Relaxed structures from a DFT study of interstitial Co in ZnO (P63mc)

They can include metastable forms and reference structures, such as a clean host or a free molecule. Learned potentials proposed many of the starting structures, and made any amorphous part.

A periodic cell (CoO36Zn36, atomic moments summing to 1.4 μB), relaxed in r2SCAN with forces of up to 0.19 eV/Å left:
73
Lattice="9.7064 0 0 4.8532 8.406 0 0 0 10.4233" pbc="T T T"
Co 0.574 0.358 1.778
O 9.479 1.956 1.825
O 6.408 7.268 1.831
O 6.474 1.882 1.939
O 3.404 1.958 1.937
O 4.871 4.657 1.938
O 8.073 4.672 1.948
O 11.295 4.621 1.962
O 12.835 7.396 1.957
O 9.651 7.464 1.96
Zn 4.945 0.9 2.582
Zn 7.941 0.857 2.643
Zn 6.47 3.731 2.577
Zn 3.256 3.821 2.582
Zn 9.662 3.753 2.593
Zn 4.725 6.438 2.642
Zn 8.064 6.51 2.591
Zn 11.217 6.473 2.603
Zn 2.169 1.244 3.118
O 6.465 3.728 4.55
O 4.859 0.929 4.556
O 8.083 0.908 4.585
O 3.239 3.738 4.556
O 9.702 3.708 4.552
O 4.833 6.54 4.583
O 8.066 6.544 4.552
O 11.287 6.511 4.565
O 1.705 0.978 4.895
Zn 6.479 1.876 5.206
Zn 9.664 1.871 5.237
Zn 11.318 4.648 5.203
Zn 4.867 4.668 5.205
Zn 8.084 4.665 5.176
Zn 6.456 7.427 5.238
Zn 12.893 7.439 5.208
Zn 9.689 7.471 5.204
Zn 3.415 1.968 5.379
O 8.074 4.656 7.14
O 6.457 1.865 7.166
O 9.681 1.858 7.202
O 4.847 4.653 7.165
O 11.324 4.656 7.166
O 6.456 7.444 7.202
O 12.906 7.446 7.165
O 9.697 7.471 7.167
O 3.287 1.893 7.291
Zn 1.632 0.933 7.719
Zn 8.056 0.903 7.768
Zn 6.464 3.729 7.798
Zn 9.691 3.743 7.764
Zn 4.817 6.519 7.767
Zn 8.093 6.511 7.766
Zn 11.295 6.517 7.809
Zn 4.886 0.903 7.857
Zn 3.231 3.772 7.858
O 1.63 0.937 9.712
O 8.06 0.898 9.74
O 9.7 3.772 9.735
O 4.815 6.527 9.739
O 8.114 6.511 9.737
O 4.864 0.922 9.818
O 3.234 3.744 9.819
O 6.474 3.735 9.768
O 11.299 6.52 9.776
Zn 9.677 1.899 10.199
Zn 6.486 7.43 10.208
Zn 3.232 1.86 10.384
Zn 6.486 1.877 10.395
Zn 4.871 4.675 10.394
Zn 8.085 4.665 10.404
Zn 11.315 4.667 10.408
Zn 12.913 7.449 10.394
Zn 9.701 7.458 10.406

A periodic cell (CoO36Zn36, charge +1, atomic moments summing to 2 μB), relaxed in r2SCAN with forces of up to 0.14 eV/Å left:
73
Lattice="9.7064 0 0 4.8532 8.406 0 0 0 10.4233" pbc="T T T"
Co 4.842 8.386 1.423
O 3.264 1.881 1.946
O 6.452 1.88 1.946
O 9.715 1.884 1.924
O 4.857 4.645 1.948
O 11.325 4.657 1.949
O 12.894 7.447 1.915
O 6.517 7.456 1.919
O 9.708 7.468 1.949
O 8.09 4.658 1.95
Zn 4.855 0.921 2.574
Zn 3.232 3.736 2.581
Zn 6.476 3.735 2.584
Zn 9.707 3.749 2.575
Zn 8.121 6.51 2.578
Zn 11.291 6.506 2.58
Zn 1.762 0.999 2.73
Zn 7.94 0.992 2.743
Zn 4.851 6.375 2.744
O 4.862 0.939 4.543
O 9.713 3.73 4.542
O 8.097 6.538 4.544
O 11.335 6.538 4.545
O 1.642 0.94 4.64
O 8.08 0.94 4.649
O 3.248 3.737 4.551
O 6.471 3.737 4.555
O 4.863 6.525 4.648
Zn 3.282 1.89 5.231
Zn 6.439 1.892 5.24
Zn 9.719 1.886 5.218
Zn 4.859 4.631 5.249
Zn 8.098 4.668 5.18
Zn 11.334 4.668 5.178
Zn 6.504 7.463 5.225
Zn 9.718 7.479 5.174
Zn 12.932 7.46 5.228
O 8.081 4.657 7.147
O 11.33 4.658 7.144
O 9.706 7.483 7.14
O 3.25 1.875 7.185
O 6.452 1.873 7.193
O 9.707 1.866 7.183
O 4.851 4.654 7.201
O 6.483 7.461 7.189
O 12.932 7.461 7.192
Zn 1.631 0.934 7.763
Zn 4.847 0.922 7.82
Zn 8.074 0.934 7.761
Zn 3.225 3.734 7.819
Zn 6.475 3.736 7.821
Zn 9.705 3.748 7.763
Zn 4.854 6.527 7.77
Zn 8.117 6.518 7.758
Zn 11.295 6.519 7.755
O 1.652 0.949 9.746
O 8.079 0.945 9.746
O 9.714 3.775 9.738
O 8.14 6.513 9.734
O 11.282 6.508 9.729
O 4.864 0.932 9.789
O 3.245 3.745 9.788
O 6.481 3.741 9.79
O 4.861 6.532 9.758
Zn 12.875 7.438 10.239
Zn 9.72 1.927 10.254
Zn 6.549 7.446 10.253
Zn 3.256 1.88 10.396
Zn 6.478 1.875 10.393
Zn 4.866 4.676 10.394
Zn 8.097 4.668 10.401
Zn 11.335 4.667 10.402
Zn 9.716 7.479 10.402

A periodic cell (CoO36Zn36, net moment 1 μB), relaxed in HSE06 with forces of up to 0.24 eV/Å left:
73
Lattice="9.7064 0 0 4.8532 8.406 0 0 0 10.4233" pbc="T T T"
Co 0.597 0.377 1.77
O 9.499 1.946 1.829
O 6.41 7.29 1.84
O 3.374 1.944 1.937
O 6.465 1.879 1.94
O 4.866 4.649 1.94
O 8.077 4.672 1.942
O 11.3 4.636 1.956
O 12.877 7.424 1.96
O 9.665 7.464 1.958
Zn 4.929 0.905 2.581
Zn 6.476 3.731 2.582
Zn 3.25 3.811 2.58
Zn 9.672 3.752 2.589
Zn 8.07 6.513 2.584
Zn 11.252 6.493 2.591
Zn 7.947 0.884 2.652
Zn 4.748 6.431 2.652
Zn 2.158 1.24 3.124
O 8.06 6.547 4.548
O 4.843 0.933 4.56
O 8.077 0.915 4.592
O 3.233 3.721 4.559
O 6.463 3.726 4.554
O 9.702 3.706 4.552
O 4.837 6.529 4.593
O 11.294 6.518 4.556
O 1.69 0.97 4.877
Zn 6.468 1.875 5.209
Zn 9.661 1.872 5.242
Zn 4.861 4.656 5.209
Zn 8.083 4.665 5.164
Zn 11.316 4.652 5.193
Zn 6.453 7.424 5.246
Zn 12.902 7.444 5.202
Zn 9.689 7.467 5.195
Zn 3.392 1.955 5.397
O 8.076 4.66 7.13
O 6.459 1.863 7.171
O 9.68 1.867 7.209
O 4.847 4.654 7.171
O 11.328 4.659 7.16
O 6.46 7.442 7.212
O 12.914 7.45 7.16
O 9.703 7.473 7.161
O 3.277 1.887 7.304
Zn 1.622 0.931 7.734
Zn 8.06 0.903 7.775
Zn 6.47 3.73 7.793
Zn 9.695 3.755 7.762
Zn 4.817 6.519 7.779
Zn 8.103 6.511 7.767
Zn 11.302 6.519 7.8
Zn 4.885 0.903 7.859
Zn 3.229 3.772 7.859
O 1.617 0.926 9.728
O 8.056 0.904 9.746
O 9.7 3.771 9.733
O 4.816 6.516 9.749
O 8.117 6.511 9.739
O 4.853 0.918 9.819
O 3.224 3.735 9.819
O 6.47 3.729 9.767
O 11.309 6.526 9.773
Zn 9.667 1.907 10.191
Zn 6.487 7.413 10.203
Zn 3.22 1.854 10.374
Zn 6.473 1.87 10.389
Zn 4.859 4.662 10.389
Zn 8.082 4.661 10.393
Zn 11.313 4.669 10.398
Zn 9.704 7.457 10.399
Zn 12.92 7.454 10.387

A periodic cell (CoO36Zn36, charge +3, net moment 4 μB), relaxed in HSE06 with forces of up to 0.25 eV/Å left:
73
Lattice="9.7064 0 0 4.8532 8.406 0 0 0 10.4233" pbc="T T T"
Zn 6.463 1.855 0.033
Zn 8.029 4.704 0.041
Zn 9.709 7.48 0.031
Zn 12.93 7.477 0.045
Zn 3.316 1.82 0.098
Zn 9.588 1.711 0.296
Zn 11.405 4.844 0.29
O 4.81 4.656 1.934
O 6.454 7.503 1.934
O 6.484 1.84 1.994
O 3.251 1.852 2.03
O 8.092 4.66 2.004
O 9.73 7.464 1.993
O 12.932 7.472 2.012
O 9.708 1.866 2.187
O 11.324 4.664 2.182
Zn 8.085 6.57 2.548
Zn 6.436 3.71 2.551
Zn 4.849 6.532 2.587
Zn 1.664 0.905 2.683
Zn 4.881 0.909 2.655
Zn 8.039 0.897 2.71
Zn 3.273 3.698 2.687
Zn 9.671 3.754 2.718
Zn 11.325 6.59 2.712
O 6.435 3.69 4.521
O 8.111 6.594 4.52
O 4.9 0.908 4.625
O 4.856 6.535 4.564
O 1.671 0.915 4.664
O 8.114 0.921 4.684
O 3.276 3.699 4.663
O 11.349 6.528 4.684
O 9.691 3.747 4.803
Zn 7.915 4.773 5.048
Zn 9.751 1.785 5.136
Zn 3.308 1.828 5.241
Zn 4.895 4.687 5.185
Zn 11.426 4.682 5.163
Zn 6.477 7.425 5.184
Zn 6.486 1.868 5.256
Zn 9.715 7.461 5.255
Zn 12.976 7.455 5.28
Zn 9.528 3.836 6.918
O 7.938 4.753 7.07
O 3.291 1.829 7.244
O 6.545 1.854 7.232
O 4.932 4.696 7.17
O 6.482 7.379 7.168
O 9.746 7.411 7.232
O 12.952 7.467 7.254
O 9.871 1.97 7.404
O 11.317 4.49 7.374
Zn 1.743 0.749 7.7
Zn 3.444 3.714 7.689
Zn 4.945 0.877 7.836
Zn 6.494 3.705 7.848
Zn 4.852 6.531 7.841
Zn 8.122 6.524 7.85
Zn 8.148 0.93 7.879
Zn 11.352 6.491 7.874
Co 10.947 3.01 8.864
O 1.569 1.143 9.729
O 3.002 3.65 9.711
O 4.86 0.927 9.805
O 8.091 0.933 9.844
O 6.451 3.734 9.818
O 4.838 6.542 9.812
O 11.324 6.532 9.84
O 8.075 6.552 9.818
O 9.778 3.688 9.966
Zn 4.848 4.686 10.413
Zn 6.453 7.489 10.405

A periodic cell (CoO36Zn36, net moment 1 μB), relaxed in DD-RSH-CAM with forces of up to 0.14 eV/Å left:
73
Lattice="9.7064 0 0 4.8532 8.406 0 0 0 10.4233" pbc="T T T"
Co 0.622 0.405 1.694
O 9.442 1.978 1.766
O 6.422 7.243 1.784
O 6.442 1.883 1.94
O 4.857 4.636 1.941
O 8.08 4.673 1.946
O 3.351 1.931 1.97
O 11.317 4.663 1.963
O 9.697 7.467 1.966
O 12.964 7.478 1.967
Zn 4.914 0.913 2.586
Zn 7.957 0.948 2.648
Zn 6.476 3.736 2.574
Zn 3.25 3.796 2.584
Zn 9.686 3.756 2.567
Zn 4.816 6.421 2.644
Zn 8.082 6.523 2.562
Zn 11.316 6.53 2.572
Zn 2.138 1.224 3.187
O 6.461 3.727 4.546
O 9.712 3.706 4.541
O 11.316 6.531 4.541
O 8.068 6.554 4.538
O 4.826 0.939 4.569
O 8.086 0.935 4.593
O 3.229 3.704 4.567
O 4.857 6.526 4.591
O 1.698 0.969 4.964
Zn 8.085 4.666 5.141
Zn 6.458 1.873 5.205
Zn 4.853 4.649 5.204
Zn 11.322 4.666 5.177
Zn 9.703 7.466 5.178
Zn 12.926 7.456 5.183
Zn 9.669 1.885 5.276
Zn 6.469 7.417 5.281
Zn 3.383 1.95 5.447
O 8.069 4.656 7.112
O 12.924 7.455 7.146
O 6.438 1.862 7.167
O 9.677 1.87 7.247
O 4.835 4.636 7.167
O 11.333 4.669 7.151
O 6.462 7.433 7.249
O 9.712 7.473 7.152
O 3.255 1.874 7.354
Zn 9.697 3.777 7.742
Zn 1.602 0.915 7.793
Zn 8.04 0.904 7.758
Zn 6.467 3.729 7.785
Zn 4.808 6.5 7.763
Zn 8.122 6.503 7.751
Zn 11.314 6.528 7.788
Zn 4.876 0.897 7.867
Zn 3.219 3.766 7.867
O 8.025 0.899 9.726
O 9.703 3.804 9.714
O 4.799 6.489 9.731
O 8.146 6.495 9.722
O 1.557 0.889 9.809
O 4.828 0.914 9.829
O 3.208 3.713 9.83
O 6.468 3.728 9.764
O 11.32 6.532 9.772
Zn 9.603 1.949 10.149
Zn 6.491 7.333 10.175
Zn 3.192 1.835 10.399
Zn 6.449 1.867 10.391
Zn 4.845 4.639 10.392
Zn 8.076 4.657 10.399
Zn 11.315 4.679 10.407
Zn 9.712 7.453 10.41
Zn 12.927 7.455 10.383

A periodic cell (CoO36Zn36, net moment 3 μB), relaxed in DD-RSH-CAM:
73
Lattice="9.7064 0 0 4.8532 8.406 0 0 0 10.4233" pbc="T T T"
Co 0.627 0.403 1.582
O 9.43 1.996 1.724
O 6.432 7.205 1.723
O 3.321 1.915 1.987
O 6.436 1.883 1.954
O 4.85 4.631 1.956
O 8.091 4.678 1.958
O 11.327 4.677 1.968
O 9.715 7.468 1.968
O 13.011 7.508 1.956
Zn 4.899 0.917 2.592
Zn 6.48 3.74 2.571
Zn 9.701 3.746 2.568
Zn 3.244 3.778 2.595
Zn 4.847 6.426 2.646
Zn 8.082 6.538 2.559
Zn 11.345 6.547 2.566
Zn 7.976 0.974 2.652
Zn 2.094 1.17 3.207
O 6.465 3.728 4.547
O 9.715 3.71 4.549
O 11.326 6.537 4.536
O 8.07 6.559 4.542
O 4.83 0.945 4.579
O 8.089 0.945 4.601
O 3.237 3.708 4.582
O 4.867 6.528 4.597
O 1.702 0.976 5.021
Zn 8.086 4.669 5.131
Zn 6.459 1.879 5.205
Zn 4.861 4.651 5.204
Zn 11.329 4.67 5.173
Zn 9.71 7.471 5.172
Zn 12.935 7.463 5.176
Zn 9.675 1.888 5.286
Zn 6.473 7.426 5.291
Zn 3.387 1.954 5.456
O 8.064 4.653 7.102
O 11.337 4.672 7.147
O 9.717 7.474 7.146
O 12.919 7.453 7.139
O 6.429 1.864 7.17
O 4.834 4.627 7.168
O 9.668 1.874 7.268
O 6.46 7.426 7.269
O 3.25 1.871 7.372
Zn 9.696 3.788 7.73
Zn 8.131 6.497 7.736
Zn 1.595 0.913 7.797
Zn 8.028 0.9 7.75
Zn 6.467 3.729 7.795
Zn 4.799 6.492 7.753
Zn 11.313 6.527 7.792
Zn 4.873 0.895 7.875
Zn 3.217 3.764 7.875
O 8.007 0.899 9.717
O 9.702 3.827 9.697
O 4.784 6.471 9.716
O 8.166 6.483 9.7
O 4.818 0.913 9.835
O 3.202 3.705 9.836
O 6.468 3.729 9.774
O 11.321 6.533 9.771
O 1.524 0.871 9.851
Zn 9.568 1.98 10.113
Zn 6.496 7.286 10.133
Zn 3.178 1.827 10.42
Zn 6.439 1.865 10.407
Zn 4.837 4.633 10.409
Zn 8.078 4.66 10.416
Zn 11.315 4.68 10.414
Zn 9.712 7.452 10.413
Zn 12.927 7.456 10.372

A periodic cell (CoO36Zn36, charge +3, net moment 4 μB), relaxed in DD-RSH-CAM with forces of up to 0.10 eV/Å left:
73
Lattice="9.7064 0 0 4.8532 8.406 0 0 0 10.4233" pbc="T T T"
Zn 6.46 1.85 0.036
Zn 4.928 4.722 0.022
Zn 8.095 4.666 0.013
Zn 9.709 7.48 0.03
Zn 3.299 1.793 0.105
Zn 12.925 7.468 0.055
Zn 9.577 1.777 0.293
Zn 11.291 4.808 0.265
O 4.814 4.655 1.947
O 6.455 7.497 1.945
O 6.473 1.84 1.999
O 3.247 1.857 2.033
O 8.099 4.657 2.002
O 9.724 7.473 1.994
O 12.933 7.47 2.021
O 9.7 1.858 2.211
O 11.323 4.669 2.177
Zn 8.089 6.561 2.544
Zn 6.451 3.708 2.552
Zn 4.846 6.539 2.598
Zn 1.658 0.904 2.675
Zn 4.875 0.913 2.664
Zn 8.033 0.896 2.706
Zn 3.264 3.705 2.679
Zn 9.675 3.751 2.707
Zn 11.321 6.589 2.697
O 6.443 3.692 4.521
O 8.111 6.587 4.518
O 4.89 0.916 4.638
O 4.851 6.539 4.571
O 1.665 0.911 4.665
O 8.106 0.925 4.688
O 3.276 3.705 4.669
O 11.347 6.544 4.676
O 9.699 3.749 4.823
Zn 9.747 1.792 5.091
Zn 11.424 4.699 5.139
Zn 7.924 4.768 5.053
Zn 3.293 1.829 5.239
Zn 4.905 4.689 5.17
Zn 6.48 7.42 5.175
Zn 6.483 1.87 5.26
Zn 9.711 7.464 5.255
Zn 12.97 7.463 5.287
Zn 9.55 3.857 6.918
O 7.949 4.748 7.066
O 6.538 1.859 7.24
O 4.952 4.705 7.157
O 6.486 7.356 7.157
O 9.738 7.43 7.237
O 3.248 1.851 7.255
O 12.954 7.484 7.266
O 11.321 4.518 7.368
O 9.916 2.012 7.471
Zn 3.45 3.748 7.63
Zn 1.745 0.705 7.704
Zn 4.926 0.896 7.84
Zn 6.505 3.713 7.848
Zn 4.851 6.533 7.839
Zn 8.139 0.944 7.91
Zn 8.125 6.514 7.855
Zn 11.345 6.506 7.887
Co 11.056 2.939 8.798
O 2.917 3.593 9.642
O 1.561 1.116 9.742
O 4.853 0.929 9.809
O 6.463 3.729 9.818
O 4.839 6.544 9.811
O 8.075 6.543 9.822
O 8.088 0.923 9.867
O 11.322 6.523 9.856
O 9.779 3.648 9.978
Zn 6.457 7.487 10.416

A periodic cell (CoO36Zn36, charge +3, net moment 4 μB), relaxed in DD-RSH-CAM with forces of up to 0.11 eV/Å left:
73
Lattice="9.7064 0 0 4.8532 8.406 0 0 0 10.4233" pbc="T T T"
Zn 4.899 4.689 0.019
Zn 8.086 4.664 0.007
Zn 6.47 7.467 0.006
Zn 9.717 7.471 0.048
Zn 6.472 1.846 0.054
Zn 12.929 7.473 0.055
Zn 3.335 1.755 0.187
Zn 9.595 1.797 0.184
Zn 11.282 4.801 0.188
O 6.474 1.839 2.015
O 4.818 4.642 1.955
O 8.116 4.645 1.955
O 6.47 7.497 1.954
O 9.721 7.472 2.01
O 12.925 7.477 2.016
O 3.236 1.859 2.091
O 9.707 1.861 2.095
O 11.323 4.663 2.092
Zn 6.472 3.714 2.564
Zn 4.842 6.538 2.565
Zn 8.096 6.535 2.564
Zn 1.614 0.911 2.704
Zn 4.881 0.91 2.694
Zn 8.069 0.914 2.703
Zn 3.241 3.731 2.708
Zn 9.691 3.732 2.705
Zn 11.324 6.562 2.695
O 6.479 3.708 4.532
O 4.84 6.549 4.532
O 8.115 6.547 4.534
O 1.625 0.919 4.702
O 4.861 0.934 4.673
O 8.119 0.944 4.687
O 3.248 3.735 4.716
O 9.703 3.739 4.704
O 11.334 6.532 4.675
Zn 4.928 4.707 5.114
Zn 8.033 4.703 5.125
Zn 6.478 7.397 5.126
Zn 3.251 1.848 5.229
Zn 6.485 1.878 5.247
Zn 9.725 1.871 5.245
Zn 11.322 4.681 5.229
Zn 9.702 7.462 5.246
Zn 12.964 7.469 5.247
O 4.988 4.741 7.112
O 7.951 4.743 7.118
O 6.472 7.306 7.119
O 6.492 1.86 7.238
O 9.713 7.467 7.237
O 12.952 7.481 7.238
O 3.131 1.918 7.347
O 11.322 4.54 7.349
O 9.899 1.971 7.406
Zn 3.449 3.85 7.481
Zn 1.65 0.65 7.605
Zn 9.482 3.893 7.599
Zn 6.468 3.709 7.847
Zn 4.836 6.538 7.848
Zn 8.109 6.542 7.849
Zn 4.875 0.925 7.862
Zn 8.102 0.934 7.874
Zn 11.335 6.548 7.862
Co 1.639 2.811 8.764
O 1.609 1.081 9.723
O 3.033 3.61 9.661
O 9.836 3.643 9.723
O 4.862 0.922 9.826
O 8.081 0.922 9.83
O 6.469 3.723 9.817
O 4.847 6.532 9.818
O 8.09 6.532 9.817
O 11.325 6.54 9.827
